{"formula": "alpha-Al2O3", "sg": "R-3c", "case": "Hf on Al's site next to interstitial H", "xc": "PBE0", "transition level above valence band (+2/0) [eV]": 4.67, "transition level above valence band (0/-1) [eV]": 7.93, "transition level above valence band (-1/-2) [eV]": 8.32}
{"formula": "alpha-zinc(II) sulfate", "case": "point defect Cu_i", "xc": "r2SCAN with HSE06 band edges", "remark": "further charges may be stable; By its imaginary polar vibration the perfect crystal would distort at 0 K, and these numbers are for the undistorted form", "zero phonon line (electron capture at charge +2) [eV]": 3.83, "relaxation energy (electron capture at charge +2) [eV]": 1.49, "mean phonon energy (electron capture at charge +2) [meV]": 70, "classical barrier to nonradiative capture (electron capture at charge +2) [eV]": 0.92, "emission peak if radiative (electron capture at charge +2) [eV]": 2.34, "emission width at 300 K (electron capture at charge +2) [eV]": 0.81}
{"formula": "calcium antimonide (Ca2Sb)", "sg": "I4/mmm", "case": "(103) surface plane, a half-occupied layer of Ca termination above Ca and Sb", "xc": "r2SCAN+rVV10", "surface energy [J/m²]": 0.88}
{"formula": "Ac2GeI2", "sg": "R-3m", "xc": "r2SCAN+rVV10", "volume [Å³ per atom]": 41.2}
{"formula": "PbBeF4", "sg": "Pnma", "case": "(100) surface, ending in Pb over F, from the bulk band edges", "xc": "HSE06", "ionization potential [eV]": 7.06}
{"formula": "monoclinic hafnium(IV) oxide", "case": "C_O-Sn_Hf", "xc": "r2SCAN", "remark": "the host may rearrange around C_O–Sn_Hf(+6); C_O–Sn_Hf(+6) may not be converged", "transition level above valence band (+6/+4) [eV]": 0.75}
{"formula": "PdTe0.5Sb0.5", "sg": "P63/mmc", "case": "random solid solution", "xc": "r2SCAN", "volume [Å³ per atom]": 21.2}
{"formula": "VAlO3", "sg": "C2/c", "case": "random solid solution", "xc": "HSE06", "computed band gap [eV]": 2.51}
{"formula": "titanium carbosilicide MAX phase", "case": "dilute-limit Ga incorporation", "xc": "r2SCAN", "remark": "it replaces Si", "heat of solution at saturation [eV]": -0.08, "change of volume [Å³ per solute atom]": 2.2}
{"formula": "gadolinium yttrium oxide (GdY15O24)", "sg": "C2", "case": "(001) surface plane, YO3 termination above GdY, from the bulk band edges", "xc": "r2SCAN", "electron affinity [eV]": 0.48}
{"formula": "brannerite-type cadmium metavanadate", "sg": "C2/m", "case": "point defect F_O, site 4i at 0.33 0 0.87", "xc": "r2SCAN with HSE06 band edges", "remark": "further charges may be stable", "emission width at 300 K (hole capture at charge 0) [eV]": 0.49}
{"formula": "hexagonal lanthanum(III) phosphate", "case": "(21-30) surface plane, O (out of LaPO6) termination above O, a half-occupied layer of La2P2O2, O, LaPO5 (out of LaPO6) and O", "xc": "r2SCAN", "mean surface energy [J/m²]": 0.65, "filled surface states above valence top [eV]": 0.43, "empty surface states below conduction bottom [eV]": 0.37, "mean tensile surface stress averaged over directions [N/m]": 1.2}
{"formula": "CuHg2AlS4", "sg": "I-4", "case": "interstitial H, in the growth that favours it most", "xc": "r2SCAN with HSE06 band edges", "formation energy with Fermi level in mid gap [eV]": 1.04}
{"formula": "Zn2SiO4 (zinc orthosilicate)", "sg": "I-42d", "xc": "r2SCAN", "volume [Å³ per atom]": 11.3, "experiment": "Zn2SiO4 (R-3): volume = 12.52 Å³/atom (diffraction)"}
{"formula": "C20H12Cd3N14S6", "sg": "P-1", "case": "(110) surface plane, S (out of CS) termination above C (out of CS) and CdCN", "xc": "r2SCAN+rVV10", "computed gap at face [eV]": 1.95}
{"formula": "gadolinium copper germanide (GdCuGe)", "sg": "P63/mmc", "case": "(10-12) surface plane, CuGe termination above 2 Gd", "xc": "r2SCAN", "surface energy [J/m²]": 1.27}